Calculated properties

Compound  Space group  Case  Functional  Remark  Result  measured
GePb$_4$Si$_7$  No. 156  at a pressure of 2 GPa  HSE06  doubtful: the cell's symmetry or starting geometry may have kept it from a lower structure  density of states within about 0.4 eV of the Fermi level 0.323 states/eV per atom  -
CoTa  No. 221  -  HISS  not the ground state  theoretical band gap 0.00 eV  -
Al$_4$As$_4$Bi$_3$In$_3$  No. 160  -  HSE06  doubtful: it includes the strain energy of another functional's geometry  formation energy -0.25 eV per atom  -
YNi2  Fd-3m  -  PET-OMat-S (machine-learned potential)  -  volume 15.3 Å³ per atom  volume = 15.04 Å³/atom (diffraction)
iridium monoboride  No. 187  -  LDA  -  density of states within about 0.2 eV of the Fermi level 0.397 states/eV per atom; mean Fermi velocity 4.494 10⁵ m/s  -
F$_6$K$_2$Ru  No. 164  -  rSCAN  -  magnetic moment 0.22 μB per atom  -
dimanganese boride  No. 140  -  optB88-vdW  -  density of states within about 0.2 eV of the Fermi level 0.825 states/eV per atom  -
Cl$_5$N$_2$P  No. 1  -  r²SCAN+D3(BJ)  -  volume 25.9 Å³ per atom  -
AgO$_8$S$_2$Y  No. 12  -  mTASK  doubtful  hole mass (harmonic mean over directions) 4.137 m_e  -
GeI$_4$Na$_2$  No. 139  -  PET-OMAD-S (machine-learned potential)  without LO-TO splitting  highest zone-center phonon 148 cm⁻¹  -
Cu$_2$Ti  No. 63  -  HSE06  -  theoretical band gap 0.00 eV  -
Fe$_2$N$_3$NaSr$_2$  No. 9  constrained to the NaBa$_2$Fe$_2$N$_3$ lattice  r2SCAN  -  largest spin moment on one atom 2.887 μB  -